Simulation summary

According to r²SCAN+D3(BJ), sudovikovite (platinum diselenide) (+2.25% equibiaxial strain in (0001)) (remark: without LO-TO splitting) has an ω_max(Γ) of 221 cm-1.
According to DFT (PBEsol), tetragonal CdAu2GeTe4 (I-42m) (remark: without LO-TO splitting) has an ω_max(Γ) of 218 cm-1.
According to PET-OMat-S+D3(BJ) (machine-learned potential), trigonal ordered AlSe0.75S0.25 (P3m1) (remark: without LO-TO splitting) has an ω_max(Γ) of 461 cm-1.
At the PET-MAD-S 1.6 (machine-learned potential) level, Zr3Pd4P4 (I-42m) (remark: without LO-TO splitting) shows an ω_max(Γ) of 355 cm-1.
At the PET-OMAD-S+D3(BJ) (machine-learned potential) level, trigonal Mo2HfSe8 (P-3m1) (remark: doubtful: it relaxed to a cell whose proportions differ from the given one's by over 8%; without LO-TO splitting) shows an ω_max(Γ) of 364 cm-1.
At the MACE-MPA-0 (machine-learned potential) level, CsO2I (C2/c) (remark: without LO-TO splitting) shows an ω_max(Γ) of 633 cm-1.
According to PET-MAD-S 1.6 (machine-learned potential), tetragonal Ag2Pd5Sb (I4/mmm) (remark: without LO-TO splitting) has an ω_max(Γ) of 195 cm-1.
According to DFT (PBEsol), orthorhombic ordered In0.8Al0.2P0.8Sb0.2 (Imm2) (remark: without LO-TO splitting) has an ω_max(Γ) of 385 cm-1.
At the DFT (PBEsol) level, cubic Zn4NiLu (F-43m) (remark: without LO-TO splitting) shows an ω_max(Γ) of 316 cm-1.
According to DFT (PBEsol), FeIrNiAl (Pmmm) (remark: without LO-TO splitting) has an ω_max(Γ) of 350 cm-1.
At the PET-MAD-S 1.6 (machine-learned potential) level, rhombohedral ordered Sn0.5Si0.5C7 (R3m) (remark: without LO-TO splitting) shows an ω_max(Γ) of 1287 cm-1.
According to r²SCAN+rVV10, 1T-manganese ditelluride (P-3m1) (remark: without LO-TO splitting) has an ω_max(Γ) of 229 cm-1. When MnTe2 (Pa-3) is measured, the highest zone-centre phonon is 183 cm⁻¹ (single crystal, polarised Raman scattering).